formula  symmetry  system  theory  remark  result  observed
AgCo2Ni  P4mm  -  PET-OMat-S (machine-learned potential)  -  Hill shear modulus 58.88 GPa; VRH-averaged elastic modulus E 156.0 GPa; elastic stiffness coefficient c11 252.7 GPa; elastic stiffness coefficient c12 76.71 GPa; elastic stiffness coefficient c13 125.5 GPa; elastic stiffness coefficient c33 177.8 GPa  -
SrLa2SnO6  P21/c  6 GPa  SCAN  -  computed band gap E_g 2.5 eV  -
FeNi2Zn  Pmmm  -  optB88-vdW  -  net magnetization 0.9 μB per atom  -
InAlPSb  R3m  +1.2% isotropic strain within the (0001) plane  PET-OMat-S (machine-learned potential)  -  average volume per atom 28 Å³/atom  -
Ag3Cu3Sn2  Pm  -  r²SCAN  -  density of states N(E) averaged over approximately E_F ± 0.2 eV 0.243 states/eV per atom  -
β-GaS  -  -  LDA  -  Hill shear modulus 23.73 GPa; VRH-averaged elastic modulus E 59.16 GPa; elastic stiffness coefficient c11 125.7 GPa; elastic stiffness coefficient c12 33.01 GPa; elastic stiffness coefficient c13 12.19 GPa  C11 157 GPa (β, single crystal, Brillouin scattering), C12 33 GPa, C13 15 GPa (295 K, ultrasound)
AuAgCd2  Fm-3m  -  GGA-PBEsol  -  average volume per atom 18 Å³/atom  volume 18.35 Å³/atom (diffraction)
ordered Sc0.5In0.5N  P4/mmm  -  GGA-PBE  -  bulk modulus B 177 GPa  -
PbZrO2Se  P4/mmm  7.5 GPa  PET-OMat-S (machine-learned potential)  without LO-TO splitting  highest optical phonon frequency at Γ 455 cm⁻¹  -
GaGeSbS4  I-4m2  -  LDA  -  average volume per atom 20 Å³/atom  -
Co2Ni3Si10  R-3m  -0.8% isotropic strain within the (0001) plane  GGA-PBEsol  -  density of states N(E) averaged over approximately E_F ± 0.4 eV 0.211 states/eV per atom; elastic strain energy 1.799 meV atom⁻¹; average in-plane normal stress (+ tensile, − compressive) -2.928 GPa  -
GdNi5Pb  P63/mmc  -  PBE+U  -  lattice parameter a 4.942 angstrom; cell length c 19.78 angstrom  -
MoSe2  -  two-dimensional (2D) nanosheet  r²SCAN  -  vacuum work function 5.2 eV  -
Ba2BiTaO6  Pmm2  +4.5% biaxial strain in the (100) plane, other dimensions held  GGA-PBE  -  average nearest-neighbor distance 2.146 angstrom; d_min(Bi–first shell) 2.183 angstrom; longest Bi–neighbour distance in the first coordination sphere 2.585 angstrom  -
ordered Sn0.5Si0.5C  P3m1  -1.2% isotropic strain within the (0001) plane  GGA-PBE  -  average volume per atom 13 Å³/atom  -
Ti3Ta2Ru4Cu  P4mm  -  GGA-PBE  -  formation energy -0.5 eV per atom  -